First-principles data

| compound | symmetry | theory | remark | result | experiment |
|---|---|---|---|---|---|
| inverse Heusler Fe2CoGa | - | DFT-LDA | - | spin magnetic moment of Fe 2.44 Bohr magnetons; spin magnetic moment of Co 0.99 Bohr magnetons | - |
| MgFe2O4 | Imma | revPBE | - | spin magnetic moment of Fe 3.55 Bohr magnetons | MgFe2O4 (spinel, Fd-3m): ordered moment = 3.89 μB (for Fe, Fe3+ on tetrahedral A site, 14 mol% Mg on A sites, neutron diffraction) |
| tetragonal ferrous telluride | P4/nmm | PBE+D3 | - | spin magnetic moment of Fe 2.01 Bohr magnetons | ordered moment = 2.3 μB (for Fe, approximate) |
| terbium orthoferrite | Pnma | BLYP | 4f moments left out | spin magnetic moment of Fe 3.54 Bohr magnetons | ordered moment = 4.8 μB (for Fe, 1.5 K, neutron diffraction) |
| orthoferrite SmFeO3 | Pnma | GGA-PBEsol | 4f moments left out | spin magnetic moment of Fe 3.46 Bohr magnetons | ordered moment = 3.692 μB (single crystal, for Fe, single-crystal neutron diffraction at 300 K) |
| ilmenite iron titanium trioxide | - | vdW-DF2 | - | spin magnetic moment of Fe 3.32 Bohr magnetons | ordered moment = 4 μB (ilmenite, for Fe) |
| monoclinic bismuth iron molybdate | - | r²SCAN | - | spin magnetic moment of Fe 3.74 Bohr magnetons | - |
| copper iron diselenide | P-42m | DFT-LDA | - | spin magnetic moment of Fe 2.14 Bohr magnetons | - |
| α-Fe2O3 | R-3c | PBE+U | - | spin magnetic moment of Fe 3.78 Bohr magnetons | ordered moment = 4.9 μB (α, for Fe) |
| alpha-bismuth iron oxide | - | PBE+U | - | spin magnetic moment of Fe 3.79 Bohr magnetons | ordered moment = 3.8 μB (for Fe, approximate) |
| cementite (triiron carbide) | - | BEEF-vdW | - | spin magnetic moment of Fe 2.03 Bohr magnetons | - |
| calcite-type FeBO3 | R-3c | GGA-PBE | - | spin magnetic moment of Fe 3.72 Bohr magnetons | ordered moment = 4.7 μB (for Fe, 77 K) |
| orthorhombic LuFeO3 | Pnma | r2SCAN+rVV10 | - | spin magnetic moment of Fe 3.79 Bohr magnetons | LuFeO3 (P63cm): ordered moment = 2.84 μB (for Fe, 6 K, neutron diffraction) |
| orthorhombic neodymium ferrite | - | LAK | 4f moments left out | spin magnetic moment of Fe 3.90 Bohr magnetons | ordered moment = 4.57 μB (for Fe, 43 K) |
| ferrous aluminate spinel | - | rev-vdW-DF2 | - | spin magnetic moment of Fe 3.14 Bohr magnetons | - |
| hexagonal iron monogermanide | - | GGA-PBE | - | spin magnetic moment of Fe 1.53 Bohr magnetons | ordered moment = 1.7 μB (hexagonal, for Fe, neutron diffraction) |
| potassium monoferrite | Pbca | BLYP | - | spin magnetic moment of Fe 3.22 Bohr magnetons | ordered moment = 3.91 μB (for Fe, neutron powder diffraction) |
| szomolnokite (FeSO4·H2O) | - | BLYP | - | spin magnetic moment of Fe 3.35 Bohr magnetons | - |
| chalcopyrite copper iron disulfide | - | GGA-PBE | - | spin magnetic moment of Fe 2.95 Bohr magnetons | ordered moment = 3.85 μB (for Fe) |
| chalcopyrite AgFeSe2 | - | HSE06+D3 | - | spin magnetic moment of Fe 3.68 Bohr magnetons | - |
| spinel cadmium iron oxide | Fd-3m | LAK | - | spin magnetic moment of Fe 3.99 Bohr magnetons | - |
| B2 iron monoaluminide | - | LAK | - | spin magnetic moment of Fe 2.66 Bohr magnetons | ordered moment = 0 μB (for Fe) |
| spinel FeV2O4 | - | vdW-DF-cx | - | spin magnetic moment of Fe 3.05 Bohr magnetons; spin magnetic moment of V 1.46 Bohr magnetons | ordered moment = 0.85 μB (spinel, for V) |
| cubanite (CuFe2S3) | Pnma | vdW-DF2 | - | spin magnetic moment of Fe 2.91 Bohr magnetons | ordered moment = 3.2 μB (for Fe, roughly) |